First-principles data

GGA-PBE predicts that a (11-20) slab of GaScN2 (R3m) (8.3 Å thin film) (remark: doubtful: it includes the strain energy of another functional's geometry) has an E_surf of 1.3 J/m². TPSS predicts that the (110) surface of tetragonal SiS2 (I-42d) (13.4 Å film) (remark: doubtful: it includes the strain energy of another functional's geometry) has an E_surf of 0.5 J/m². r²SCAN gives a (100) slab of Sc3Al2N5 (C2/m) (17.6 Å thin film) a calculated minimum vertical band gap of 1.235 eV. HSE06@PBE predicts that a (111) slab of vacancy-ordered double perovskite rubidium hexachlorotellurate (Fm-3m) (12.2 Å thin film) has a calculated energy band gap of 3.5 eV. In experiments on bulk Rb2TeCl6 (Fm-3m), the optical gap is 2.38 eV (300 K, diffuse reflectance). GGA-PBEsol gives a neutral niobium monovacancy in TaNb2N3 (P-6m2) (+1.5% biaxial strain in the (0001) plane, 24-atom supercell) a mean radial shift ⟨Δr⟩ of the defect's first neighbours (negative if inward) of 0.098 Å and a largest displacement of a host atom of 0.119 Å. GGA-PBEsol gives a (100) slab of SnSi5 (I-4m2) (5.9 Å film with H-terminated surfaces) a centre-to-centre vertical distance between the film's highest and lowest atoms other than hydrogen of 4.090 Å and a minimum pair distance r_min (H atoms omitted) of 2.340 Å. DFT-LDA predicts that a (001) slab of MoFeP (Pnma) (13.3 Å thin film) (remark: doubtful) has a work function of 4.6 eV. GGA-PBEsol predicts that a (100) slab of vanadium dioxide(R) (4.5 Å thin film) has a work function of 5.4 eV. As measured, VO2 (P21/c) has a work function of 4.81 eV. PBE+D3(BJ) gives a 2D form of Bi4TeS5 an electron affinity χ of 5.3 eV. PBE+D3(BJ) predicts that a sheet of MoReS3Se (Pm) (2 layers) (remark: doubtful) has a work function of 4.5 eV. rVV10 predicts that TiVMo2S8 (P-1) has a net magnetization of 0.1 μB per atom. GGA-PBE predicts that Os (P63/mmc) has a length of lattice vector a of 2.754 Å and a c-axis length of 4.348 Å. Experiment gives it a = 2.734 Å (hexagonal, 298 K). r²SCAN gives a (110) slab of OsRuB4 (Pmm2) (7.3 Å thin film) a work function of 5.4 eV. GGA-PBEsol gives an iron-on-gallium substitution in GaAlN2 (Pmc2_1) (site fraction 1/8) a net μ_spin per cell of 5 μ_B and a largest local spin magnetic moment μ_spin of 3.658 μ_B. GGA-PBE gives ZnNiIn4O8 (F-43m) (remark: doubtful: it includes the strain energy of another functional's geometry) a formation energy per atom of -1.3 eV per atom. PET-OMAD-S (machine-learned potential) gives In2PSb (P3m1) a shear modulus (VRH average) of 21.10 GPa, a modulus of elasticity (Hill average) of 55.50 GPa, a stiffness matrix element C11 of 78.02 GPa, a stiffness matrix element C12 of 38.44 GPa, a stiffness matrix element C13 of 29.87 GPa and a stiffness matrix element C33 of 98.87 GPa. PBE+D3(BJ) predicts that a 2D form of SnSSe (P3m1) (5 monolayers) (remark: doubtful) has an electron affinity χ of 5.6 eV. GGA-PBEsol predicts that a (001) slab of germanium dioxide (I4_1/amd) (13.7 Å thin film) has a work function of 6.7 eV. Experimentally, GeO2 (rutile, P42/mnm) has a work function of 5.5 eV. GGA-PBEsol predicts that a sheet of HfTiS2Se2 (under -1.6% of biaxial strain in its plane) has a work function of 5.4 eV. GGA-PBE gives Hf5C2N3 (R-3m) (remark: without LO-TO splitting) a maximum zone-center phonon frequency (no LO-TO splitting) of 617 cm^-1. BLYP predicts that a bismuth-on-tin substitution in a sheet of tin diselenide (25% Bi-doped) has a work function of 5.7 eV. PBEsol+U gives a (0001) slab of 1T-Li2MnO2 (5.2 Å thin film) a largest local spin magnetic moment μ_spin of 4.548 μ_B. r2SCAN+rVV10 gives the (110) surface of rock-salt ScN (Fm-3m) (16.0 Å film) an IP of 3.5 eV. HSE06@PBE predicts that lithium tin trichloride (R3c) has a calculated largest energy gap near the Fermi level of 4.398 eV and a calculated gap between the highest occupied and lowest unoccupied levels of 4.398 eV. r²SCAN gives a neutral lutetium monovacancy in B2 LuIr (32-atom simulation cell) a mean radial shift ⟨Δr⟩ of the defect's first neighbours (negative if inward) of 0.037 Å and a largest displacement of a host atom of 0.113 Å. r²SCAN predicts that the (10-10) surface of MoAl5 (P6322) (8.5 Å film) has a work function of 4.2 eV. r2SCAN+rVV10 predicts that a neutral Se-on-S antisite in In4Se3S (P3m1) (32-atom cell, from the pure elements) (remark: doubtful: it includes the strain energy of another functional's geometry) has a defect formation energy of 0.1 eV. GGA-PBE predicts that In2GaPAs2 (Imm2) has a density ρ of 5.025 g/cm³, an average nearest-neighbour interatomic distance of 2.512 Å, a length of lattice vector a of 4.197 Å, a b of 12.67 Å, a c-axis length of 5.970 Å and a mean nearest-neighbour (NN) distance of gallium for a coordination number of 4 of 2.475 Å. GGA-PBEsol predicts that a 2D form of Si5C3 has an average nearest-neighbour interatomic distance of 1.855 Å, a distance between the outermost atomic planes of 0.000 Å, a length of lattice vector a of 6.572 Å, a mean nearest-neighbour (NN) distance of carbon for a coordination number of 3 of 1.833 Å and a mean nearest-neighbour (NN) distance of silicon for a coordination number of 3 of 1.945 Å. GGA-PBEsol gives a (10-10) slab of Ti2CN (R-3m) (3.5 Å thin film) a work function of 3.3 eV. GGA-PBEsol gives gold at a substitutional site in hcp iridium (P6_3/mmc) (site fraction 1/36) a length of lattice vector a of 2.723 Å, a c-axis length of 4.428 Å, a ⟨d⟩ from the doped site to its 12 NNs of 2.757 Å and a volume change per atom of 0.519 %. HSE gives a titanium-on-yttrium substitution in yttrium orthoaluminate (R32) (25% Ti-doped) a calculated gap between the highest occupied and lowest unoccupied levels of 2.841 eV, a net μ_spin per cell of 1 μ_B and a largest local spin magnetic moment μ_spin of 0.857 μ_B.